First-principles data

C14 YOs₂ (-4.5% biaxial strain in (0001), no Poisson relaxation) was studied in PET-OMAD-S (machine-learned potential), where its E_strain equals 120.4 meV/atom and its mean in-plane normal stress in the tension-positive convention equals -27.82 GPa.
Zn2SSe (P-4m2) was studied in GGA-PBEsol, where its static dielectric constant equals 10.
Li7Pb2 (Cmmm) (+1.5% uniaxial strain along [100], other dimensions held) was studied in GGA-PBE, where its DOS within ~0.4 eV of EF equals 0.215 states/eV per atom.
Within PET-OMat-S (machine-learned potential), MoMnAl (I4mm) is found to have a volume of 14 A^3/atom.
Within PET-OMat-S+D3(BJ) (machine-learned potential), AuI (P4₂/ncm) is found to have a volume of 31 A^3/atom. As measured, AuI (P42/ncm) has a volume of 32.48 Å³/atom (diffraction).
Ni₆BSi₂ (P6̄2m) was studied in SevenNet-l3i5 (machine-learned potential), where its volume equals 10 A^3/atom. Measurements on it find a volume of 10.38 Å³/atom (diffraction).
Fe2CoCu (P2/m) (+1.2% biaxial strain in the (001) plane) was studied in LDA (VWN), where its total magnetic moment per atom equals 1.6 μB/atom.
HgS (P6₃mc) (initial space group P63mc, form 1) was studied in GGA-PBEsol, where its elastic constant C44 equals 13.28 GPa, its ν_VRH equals 0.380, its aggregate compressional wave velocity VP equals 3.270 km s⁻¹, its polycrystalline shear wave velocity equals 1.441 km s⁻¹ and its Debye temperature from elastic constants equals 164.4 K. Measurements on HgS (cinnabar, P3121) find a longitudinal speed of sound of 2.4 km/s and a transverse speed of sound of 1.27 km/s. Measurements on HgS (phase not stated) find a Debye temperature of 152 K (calorimetric, extrapolated to 0 K).